DFT results

Experimentally, MgPd (Pm-3m) has a volume of 15.78 Å³/atom (diffraction).
Task: estimate the DFT (LDA) result for CsCl-type MgPd (space group Pm-3m) (compare: elements).
Answer: volume in LDA 14.94 Å³ per atom and formation energy in LDA -0.732 eV per atom

Q: What does DFT (LDA) give for NaC6 (space group P63/mmc) (compare: mixture)?
A: The volume in LDA is 10.19 Å³ per atom and the formation energy in LDA is -0.002 eV per atom.

Q: What does DFT (LDA) give for IrBe2 (space group Cmcm) (compare: elements)?
A: The volume in LDA is 9.73 Å³ per atom and the formation energy in LDA is -0.579 eV per atom.

Task: estimate the DFT (LDA) result for Li2CdCl4 (space group P21/m) (compare: mixture).
Answer: volume in LDA 20.43 Å³ per atom and formation energy in LDA -1.657 eV per atom

Task: estimate the DFT (LDA) result for Zr4IrSi4 (space group C2/m) (compare: mixture).
Answer: volume in LDA 16.50 Å³ per atom and formation energy in LDA -1.065 eV per atom

When VCr2C2 (Cmcm) is measured, the volume is 9.27 Å³/atom (diffraction).
Task: estimate the DFT (LDA) result for VCr2C2 (space group Cmcm) (compare: mixture).
Answer: volume in LDA 8.75 Å³ per atom, formation energy in LDA -0.295 eV per atom and largest moment on an atom in LDA 0.00 μB

When MgZn2 (P63/mmc) is measured, the volume is 16.23 Å³/atom (diffraction) and the formation enthalpy is -32.7 kJ/mol (MgZn2 type (C14), 298 K).
Q: What does DFT (LDA) give for C14 Laves phase MgZn2 (compare: elements)?
A: The volume in LDA is 15.17 Å³ per atom and the formation energy in LDA is -0.164 eV per atom.

Q: What does DFT (LDA) give for Ba3Er2O6 (space group R-3c) (compare: mixture) (remark: 4f levels left out)?
A: The volume in LDA is 16.53 Å³ per atom and the formation energy in LDA is -3.375 eV per atom.

Q: What does DFT (LDA) give for Au3AsSe3 (space group R3c) (compare: mixture)?
A: The volume in LDA is 21.13 Å³ per atom and the formation energy in LDA is 0.013 eV per atom.

Task: estimate the DFT (LDA) result for Os2TiGa (space group Fm-3m) (compare: mixture).
Answer: volume in LDA 13.71 Å³ per atom and formation energy in LDA -0.376 eV per atom

Q: What does DFT (LDA) give for NaLi5(CO3)3 (space group P1) (compare: mixture)?
A: The volume in LDA is 9.15 Å³ per atom and the formation energy in LDA is -2.116 eV per atom.

In the lab, KAsF6 (R-3) shows a volume of 14.17 Å³/atom (291 K, diffraction).
Q: What does DFT (LDA) give for rhombohedral potassium hexafluoroarsenate (space group R-3) (compare: mixture)?
A: The volume in LDA is 12.55 Å³ per atom and the formation energy in LDA is -2.649 eV per atom.